Simulation summary

* monoclinic NiMn2Te4 (C2/m): r²SCAN electric field gradient (EFG) Vzz at nickel nuclei -1.68 ×10²¹ V/m², η of the EFG at Ni 0.37, magnitude of e²qQ/h at the Ni site 6.58 MHz, maximum nickel nuclear quadrupole resonance (NQR) frequency 3.36 MHz, electric field gradient (EFG) Vzz at manganese nuclei 0.34 ×10²¹ V/m², η of the EFG at Mn 0.39
* Nb2GeB (P63/mmc): r²SCAN R at λ = 450 nm 48 %, R at λ = 550 nm 48 %, R at λ = 633 nm 47 %, R at λ = 650 nm 47 %
* triclinic C18H18CuN8O16 (P-1): r²SCAN+rVV10 n(N 2p) per atom summed over filled states 2.1, VBM-referenced center of mass of the occupied N 2p partial DOS -7.15 eV, n(H 1s) per atom summed over filled states 0.6, VBM-referenced center of mass of the occupied H 1s partial DOS -5.40 eV
* tetragonal ZnSnSb2 (P-4m2): r²SCAN+rVV10 bulk modulus 50 GPa; vs experiment: ZnSnSb2 (I-42d): bulk modulus 52.6 GPa (polycrystal, from pulse-echo speeds of sound extrapolated to zero porosity)
* cubic LaBi (Fm-3m): r²SCAN+rVV10 elastic stiffness C11 131 GPa, elastic stiffness C12 14.2 GPa, elastic stiffness C44 19.7 GPa
* rhombohedral Na3MgIn3Cl8 (R-3m): r²SCAN+SOC spin-orbit-induced spin splitting in the valence band 0.00 meV, VB spin-splitting coefficient α 0.00 eV Å, spin splitting ΔCB 0.00 meV, coefficient α of the linear-in-k spin splitting in the conduction band 0.00 eV Å
* monoclinic C8H7BrN2 (P2_1/c): r²SCAN+rVV10 effective mass of electrons 4.90 m_e
* tetragonal Sr4NTe2 (I4/mmm): r²SCAN+rVV10 average QTAIM charge of Sr 1.35 e, average QTAIM charge of N -2.01 e, average QTAIM charge of Te -1.69 e
* VRh6Sn (P4/mmm): r²SCAN R at λ = 450 nm 72 %, R at λ = 550 nm 73 %, R at λ = 633 nm 73 %, R at λ = 650 nm 72 %
* La2CuFeO6 (P21/c): HSE calculated min. direct gap 1.84 eV
* cubic MnNi4Pt (F-43m): r²SCAN Mn spin moment magnitude (with SOC) 3.92 Bohr magnetons, Ni spin moment magnitude (with SOC) 0.68 Bohr magnetons, Pt spin moment magnitude (with SOC) 0.22 Bohr magnetons, total spin magnetic moment with spin-orbit coupling 6.57 μB per formula unit
* tetragonal YAsOSe2 (P4/nmm): r²SCAN+rVV10 distance between the nearest yttrium and oxygen atoms 2.23 Å, distance between the nearest arsenic and selenium atoms 2.36 Å